PET-OMat-S (machine-learned potential) predicts that C1 In1 Ti1 Zr1 (P6̄m2) has a K0 of 112 GPa. In experiments on C1 In1 Ti1 Zr1 (211 MAX phase solid solution, hexagonal, P63/mmc), the bulk modulus is 131 GPa (300 K, high-pressure synchrotron XRD in DAC).